First-principles data

ordered Mg₀.₅Zn₀.₅O (space group No. 115), (100) biaxial strain, ε = +0.8% by r2SCAN => orientationally averaged effective hole mass (harmonic average) 0.918 m0, E_strain 1.016 meV atom⁻¹, avg. in-plane stress (+ = tension) 1.849 GPa
rock-salt ZrN (space group Fm-3m), at 8 GPa by PBEsol => V/N 11.5 A^3/atom; vs observed: ZrN (Fm-3m) at ambient pressure: volume 11.99 Å³/atom (diffraction)
alpha-calcium fluoride by PBEsol (remark: without LO-TO splitting) => highest-frequency Γ mode without LO–TO splitting 319 1/cm; vs observed: highest zone-centre phonon 323 cm⁻¹ (fluorite, single crystal, 300 K, Raman spectroscopy)
InNaSe₂ (space group No. 166) by LDA => V/N 23.1 A^3/atom; vs observed: volume 23.79 Å³/atom (diffraction)